DFT results

## PbC2O4 (C2/c), on the lattice of SnC2O4
hybrid DFT (HSE06) results
calculated minimum direct band gap: 4.471 eV

## Be5CdTe6 (P31m)
M05-2X results
calculated minimum direct band gap: 5.242 eV

## ordered Mg0.5Cd0.25Zn0.25Te (Pmm2)
MN12-SX results
calculated minimum direct band gap: 2.359 eV

## ordered In0.5Ga0.5S0.5Se0.5 (P63mc)
sX-LDA results
calculated minimum direct band gap: 1.120 eV

## SrGa2S2Se2 (Cccm)
HSE12 results
calculated minimum direct band gap: 3.651 eV
reciprocal of the direction-averaged inverse hole effective mass: 0.718 m0
polycrystalline shear modulus in the Voigt-Reuss-Hill approximation: 21.47 GPa
E_VRH: 53.42 GPa
polycrystalline Poisson's ratio ν (Hill average): 0.244
speed of sound (longitudinal, polycrystalline): 3.903 km s⁻¹

## RbAuO2 (Cmcm)
DD-r2SCANH results
calculated minimum direct band gap: 5.010 eV

## ordered Ba2ZnSb0.5As0.5Bi (Cm), cell parameters taken from Sr4Zn2SbAsBi2
PBE0 results
calculated minimum direct band gap: 1.254 eV

## ordered AlAs0.8Sb0.2 (I-4m2)
B3LYP results
calculated minimum direct band gap: 2.442 eV

## ordered Sc0.25Ga0.25Al0.5N (Pmm2), +2% biaxial strain in (001), no Poisson relaxation
r2SCAN+rVV10 results
calculated minimum direct band gap: 3.088 eV

## K2ZnSnSeTe3 (Cm)
hybrid DFT (HSE06) results
calculated minimum direct band gap: 0.841 eV

## LuRhH6 (R-3m)
mTASK results
calculated minimum direct band gap: 3.694 eV

## AlB3P2As2 (Cmm2), cell parameters taken from AlB3P2Sb2
hybrid DFT (HSE06) results
calculated minimum direct band gap: 1.356 eV

## SrAsPN4 (Cc)
r2SCAN50+SOC results
calculated minimum direct band gap: 7.764 eV

## CdTiSeO6 (P312)
DFT (PBEsol) results
calculated minimum direct band gap: 1.724 eV

## ordered Mg0.25Hg0.5Zn0.25Te (P3m1)
GW (G0W0@r2SCAN) results
calculated minimum direct band gap: 0.845 eV

## ordered Sc0.6In0.2Ga0.2N (Imm2)
TASK results
calculated minimum direct band gap: 2.053 eV

## Ge2Bi2Se5 (R3m)
r2SCAN+rVV10 results
remark: doubtful: the gap is so narrow that the bands may be crossed or inverted
calculated minimum direct band gap: 0.342 eV

## ordered K0.5Na0.5ZnP (P-3m1)
DD-PBE0 results
calculated minimum direct band gap: 1.721 eV

## AgIn2AsS2 (I-4m2)
evGW@r2SCAN results
calculated minimum direct band gap: 0.699 eV

## Na2CaPbBr6 (R3)
DFT (PBEsol) results
calculated minimum direct band gap: 3.865 eV

## NiPbO3 (R-3)
HSEsol results
calculated minimum direct band gap: 1.976 eV
polycrystalline shear modulus in the Voigt-Reuss-Hill approximation: 21.65 GPa
E_VRH: 52.42 GPa
single-crystal elastic constant C11: 167.3 GPa
single-crystal elastic constant C12: 50.36 GPa
single-crystal elastic constant C13: 6.93 GPa

## LaBiAl2O6 (Imm2), -3% [100] uniaxial strain
hybrid DFT (HSE06) results
calculated minimum direct band gap: 4.858 eV
strain-induced change in total energy: 10.15 meV atom⁻¹
σ_uniaxial (tensile > 0): -10.16 GPa

## KLaTe2 (R-3m)
hybrid DFT (HSE06) results
calculated minimum direct band gap: 2.866 eV

## delafossite CuGaO2 (R-3m), +1% biaxial strain in (10-10), no Poisson relaxation
evGW0@PBEsol results
calculated minimum direct band gap: 3.372 eV
experimental value: unstrained CuGaO2 (Pna21): band gap 1.47 eV (powder, diffuse reflectance absorption edge)

## MgV2O6 (Amm2)
HISS results
calculated minimum direct band gap: 4.676 eV

## ordered AlSCl0.5Br0.5 (Cm)
HSE06+D3 results
calculated minimum direct band gap: 4.463 eV

## RbHBrI (Pm), cell parameters taken from CsHBrI
hybrid DFT (HSE06) results
calculated minimum direct band gap: 4.551 eV

## Ag2HgSnS4 (I-42m)
HSEsol results
calculated minimum direct band gap: 0.855 eV
experimental value: Ag2HgSnS4 (wurtzite-stannite, Pmn21): band gap 1.32 eV

## ZrSn2S2Se4 (P3m1)
mTASK results
calculated minimum direct band gap: 1.768 eV

## CaMgSe2 (R-3m)
DFT (PBEsol) results
calculated minimum direct band gap: 2.629 eV

## ordered Si0.5Ge0.5 (Pmma), pressurized to 2 GPa
WC results
calculated minimum direct band gap: 0.460 eV

## In2O3 (C2/m)
GW (G0W0@r2SCAN) results
calculated minimum direct band gap: 2.419 eV
experimental value: In2O3 (Ia-3): band gap 2.7 eV